Calculated properties

CAl4I6O (R3m)
functional: HSE06+D3(BJ)
volume: 33.0 Å^3/atom

monoclinic ordered In0.625Ga0.375Bi (C2/m)
functional: SevenNet-l3i5 (machine-learned potential)
volume: 29.9 Å^3/atom

rhombohedral As6 Ga7 Sb1 (R3m), +2% equibiaxial strain in (0001)
functional: BEEF-vdW
volume: 25.9 Å^3/atom

trigonal Cd2 S1 Se2 Sn1 (P-3m1)
functional: r²SCAN
volume: 23.5 Å^3/atom

tetragonal As6 B7 N1 (I-4m2)
functional: PET-OMat-S (machine-learned potential)
volume: 12.7 Å^3/atom

rhombohedral Ru4 Sc3 V1 (R-3m), +1.5% equibiaxial strain in (0001)
functional: r²SCAN
volume: 15.8 Å^3/atom

trigonal ordered LaGaZn0.5Cd0.5 (P-3m1)
functional: r²SCAN+rVV10
volume: 24.2 Å^3/atom

orthorhombic Ge1 Ni1 Si1 Ti1 (Pmn2_1)
functional: LDA
volume: 13.2 Å^3/atom

monoclinic N5 Nb4 Zr1 (C2/m)
functional: r²SCAN
volume: 11.1 Å^3/atom

tetragonal ordered Ba0.5Sr0.5HfO3 (I-42m)
functional: GGA-PBEsol
volume: 14.0 Å^3/atom

cubic lanthanum iron oxide (Pm-3m)
functional: rev-vdW-DF2
remark: doubtful
volume: 11.3 Å^3/atom
experiment: LaFeO3 (Pnma): volume 12.10 Å³/atom (50 K, diffraction)

tetragonal Au1 La3 N3 (P4/mmm), +1.5% strain applied along the [100] axis
functional: SOGGA
volume: 17.8 Å^3/atom

Cu (Fm-3m)
functional: GGA-PBEsol
volume: 11.4 Å^3/atom
experiment: volume 11.81 Å³/atom (diffraction)

orthorhombic As1 Pb1 Rh2 (Pmc2_1)
functional: MACE-MPA-0 (machine-learned potential)
volume: 18.8 Å^3/atom

tetragonal O1 Se1 Zn2 (P-4m2)
functional: MACE-MPA-0 (machine-learned potential)
volume: 17.1 Å^3/atom

UCo4Sn (F-43m), +1.5% uniaxial strain along [111]
functional: HSE
volume: 13.5 Å^3/atom

Sc4RhPt2Ga (R-3m)
functional: MACE-MPA-0 (machine-learned potential)
volume: 17.9 Å^3/atom

cubic Cr1 Ga12 (Im-3)
functional: GGA-PBEsol
volume: 16.1 Å^3/atom

orthorhombic Ni1 P3 Si2 (Imm2), +1.5% strain applied along the [001] axis
functional: r²SCAN
volume: 17.2 Å^3/atom

orthorhombic tungsten(IV) oxide (Pbca)
functional: GGA-PBEsol
volume: 11.0 Å^3/atom
experiment: WO2 (P21/c): volume 11.09 Å³/atom (diffraction)

rhombohedral Ag2 Cu1 Ga1 La4 (R-3m)
functional: GGA-PBEsol
volume: 25.4 Å^3/atom

orthorhombic Co3 Fe3 Ni2 (Immm)
functional: GGA-PBEsol
volume: 10.8 Å^3/atom

tetragonal Pd5 Ti3 (P4/mmm), -1.2% strain applied along the [100] axis
functional: PET-OMat-S (machine-learned potential)
volume: 15.7 Å^3/atom

KTlGe2H6 (Pm)
functional: r²SCAN
volume: 17.1 Å^3/atom

orthorhombic Cr1 Ir1 Te1 (Cmcm), under 4 GPa
functional: rVV10
volume: 19.6 Å^3/atom

SnMo3S2Se6 (P3m1)
functional: r²SCAN+rVV10
volume: 21.1 Å^3/atom

tetragonal In1 Sn3 (I-42d)
functional: AM05
volume: 27.1 Å^3/atom

monoclinic ordered MoTa0.5Nb0.5As3 (Cm)
functional: GGA-PBEsol
volume: 17.8 Å^3/atom

monoclinic C14H10N4S4 (C2/m)
functional: rVV10
volume: 11.0 Å^3/atom

CdYPd5AsP (P4mm)
functional: MACE-MPA-0 (machine-learned potential)
volume: 17.0 Å^3/atom

bcc metallic silver
functional: r²SCAN
volume: 17.5 Å^3/atom
experiment: Ag (Fm-3m): volume 17.05 Å³/atom (293 K, diffraction)

tetragonal calcium squarate (I4_1/amd)
functional: MACE-MPA-0 (machine-learned potential)
volume: 14.0 Å^3/atom